DFT results

BaAlH$_{5}$ (Pna2$_{1}$, #33) was studied in r²SCAN, of the electrons alone, at long wavelengths, where its refraction index equals 2.081 and its birefringence magnitude equals 0.026.

SrF$_{2}$ (P-62m, #189) was studied in r²SCAN, of the electrons alone, at long wavelengths, where its refraction index equals 1.524 and its birefringence magnitude equals 0.012. Measurements on SrF2 (Fm-3m) find a refractive index of 1.435 (powder, at 589 nm, grain immersion in white light).

Within r²SCAN, of the electrons alone, at long wavelengths, LiB$_{6}$C (Amm2, #38) is found to have a refraction index of 2.687 and a birefringence magnitude of 0.428.

KCuBeCl$_{4}$ (I-4, #82) was studied in r²SCAN, of the electrons alone, at long wavelengths, where its refraction index equals 1.659 and its birefringence magnitude equals 0.042.

Within r²SCAN, of the electrons alone, at long wavelengths, BaSiTeO6 (P312) is found to have a refraction index of 1.780 and a birefringence magnitude of 0.094.

PbHgP2Se6 (Pc) was studied in r²SCAN, of the electrons alone, at long wavelengths, where its refraction index equals 2.964 and its birefringence magnitude equals 0.093.

FeAsSe (P2$_{1}$/c, #14) was studied in r²SCAN, of the electrons alone, where its refraction index equals 4.445 and its birefringence magnitude equals 0.296.

Li$_{3}$Ge$_{2}$Cl$_{7}$ (P1, #1) was studied in PBEsol, of the electrons alone, at long wavelengths, where its refraction index equals 2.018 and its birefringence magnitude equals 0.138.

Within r²SCAN, of the electrons alone, VReO6 (P1) is found to have a refraction index of 2.412 and a birefringence magnitude of 0.571.

Sm$_{2}$Zr$_{3}$F$_{16}$ (P422, #89) was studied in r²SCAN, of the electrons alone, at long wavelengths, where its refraction index equals 1.821 and its birefringence magnitude equals 0.519.

Within r²SCAN, of the electrons alone, Cs$_{3}$AgO (R-3, #148) is found to have a refraction index of 2.085 and a birefringence magnitude of 0.001.

KCuThS$_{3}$ (Cmcm, #63) was studied in r²SCAN, of the electrons alone, at long wavelengths, where its refraction index equals 2.270 and its birefringence magnitude equals 0.484.

CdHSI (Pmn2$_{1}$, #31) was studied in r²SCAN, of the electrons alone, at long wavelengths, where its refraction index equals 2.230 and its birefringence magnitude equals 0.069.

Na$_{2}$PdC$_{2}$ (P-3m1, #164) was studied in r²SCAN, of the electrons alone, where its refraction index equals 2.558 and its birefringence magnitude equals 0.979.

Within PBEsol, of the electrons alone, chalcopyrite CuAlS2 (I-42d) is found to have a refraction index of 2.629 and a birefringence magnitude of 0.014. Measurements on it find a refractive index of 2.4 (chalcopyrite).

Within r²SCAN, of the electrons alone, at long wavelengths, MgGa$_{2}$Te$_{4}$ (I-42m, #121) is found to have a refraction index of 2.810 and a birefringence magnitude of 0.126.

Within r²SCAN, of the electrons alone, at long wavelengths, CaAgSb (Pnma, #62) is found to have a refraction index of 3.720 and a birefringence magnitude of 0.195.

LiBaCoH$_{6}$ (Cm, #8) was studied in r²SCAN, of the electrons alone, at long wavelengths, where its refraction index equals 1.892 and its birefringence magnitude equals 0.071.

Within r²SCAN, of the electrons alone, at long wavelengths, Ho$_{2}$MgTiO$_{6}$ (P2$_{1}$, #4) is found to have a refraction index of 2.153 and a birefringence magnitude of 0.072.

Within r²SCAN, of the electrons alone, at long wavelengths, Rb2TiO3 (I4mm) is found to have a refraction index of 1.885 and a birefringence magnitude of 0.247.

Within r²SCAN, of the electrons alone, at long wavelengths, ZrO2 (P-421m) is found to have a refraction index of 2.277 and a birefringence magnitude of 0.086. Experimentally, ZrO2 (phase not stated) has a refractive index of 2.2 (at 633 nm) and a size of the birefringence of 0.07.

Within r²SCAN, of the electrons alone, at long wavelengths, Hf$_{2}$ZrSe$_{6}$ (P-31m, #162) is found to have a refraction index of 3.026 and a birefringence magnitude of 1.086.

Within r²SCAN, of the electrons alone, at long wavelengths, Ba$_{2}$ZnTeO$_{6}$ (Fm-3m, #225) is found to have a refraction index of 2.070 and a birefringence magnitude of 0.000.

Within r²SCAN, of the electrons alone, at long wavelengths, LiCaAlN$_{2}$ (P2$_{1}$/c, #14) is found to have a refraction index of 2.195 and a birefringence magnitude of 0.078.

Within r²SCAN, of the electrons alone, Li$_{4}$HfTe$_{4}$ (P2/m, #10) is found to have a refraction index of 2.729 and a birefringence magnitude of 0.684.

Within HSE06, of the electrons alone, at long wavelengths, Ca$_{2}$ScAsO$_{6}$ (R-3, #148) is found to have a refraction index of 1.935 and a birefringence magnitude of 0.022.

Within r²SCAN, of the electrons alone, at long wavelengths, TiO$_{2}$ (Cmmm, #65) is found to have a refraction index of 2.566 and a birefringence magnitude of 0.292. When TiO2 (anatase, I41/amd) is measured, the refractive index is 2.55 (visible). When TiO2 (rutile, P42/mnm) is measured, the size of the birefringence is 0.287 (mean value).

Within r²SCAN, of the electrons alone, at long wavelengths, NaTlMg2F6 (R3) is found to have a refraction index of 1.578 and a birefringence magnitude of 0.002.

Within r²SCAN, of the electrons alone, at long wavelengths, NaMg4(AsO4)3 (I-42d) is found to have a refraction index of 1.707 and a birefringence magnitude of 0.041.

Within r²SCAN, of the electrons alone, at long wavelengths, cubic perovskite RbHgF$_{3}$ (Pm-3m, #221) is found to have a refraction index of 1.661 and a birefringence magnitude of 0.000.

Rb$_{7}$CaLu$_{6}$F$_{27}$ (R3, #146) was studied in r²SCAN, of the electrons alone, at long wavelengths, where its refraction index equals 1.459 and its birefringence magnitude equals 0.007.

Within r²SCAN, of the electrons alone, Tl$_{2}$CdThSe$_{4}$ (P2/m, #10) is found to have a refraction index of 2.869 and a birefringence magnitude of 0.190.